DFT results

C₁₀H₇P₃ [P-1, No. 2] by DFT (LDA) (remark: doubtful: it includes the strain energy of another functional's geometry) => formation energy 0.19 eV per atom
TlPtSbO₆ [P312, No. 149] by TM => formation energy -1.06 eV per atom
Ti3VTe6 [R-3] by r²SCAN+rVV10 (remark: doubtful: it includes the strain energy of another functional's geometry) => formation energy -0.82 eV per atom
Zr2PdSi2 [Immm] by DFT (LDA) (remark: doubtful: it includes the strain energy of another functional's geometry) => formation energy -1.00 eV per atom
SnSi₄CGe₄ [I-4m2, No. 119] by WC (remark: doubtful: it includes the strain energy of another functional's geometry) => formation energy 0.27 eV per atom
Ge2Bi2S5 [P-3m1] by r²SCAN+rVV10 => formation energy -0.35 eV per atom
Ba₃OS₂ [P-3m1, No. 164], P-3m1 ordered phase, 17% dissimilar pairs by r²SCAN+D3(BJ)-ATM => formation energy -2.54 eV per atom
Sc₃CoCu₂ [P4/mmm, No. 123] by TM (remark: doubtful: it includes the strain energy of another functional's geometry) => formation energy -0.24 eV per atom
Cu₂GeSe₃ [Cm, No. 8] by vdW-DF3-opt2 => formation energy -0.16 eV per atom [measured: Cu2GeSe3 (Cc): formation enthalpy -173.9 kJ/mol (powder, 298 K, EMF with a solid Cu+ electrolyte)]
MgV₂ZrO₆ [R3, No. 146], FM spin arrangement by WC => formation energy -2.70 eV per atom
TaNb₂W₅ [Amm2, No. 38] by WC (remark: doubtful: it includes the strain energy of another functional's geometry) => formation energy -0.08 eV per atom
BaZrP₂ [R-3m, No. 166] by r²SCAN+SOC => formation energy -1.36 eV per atom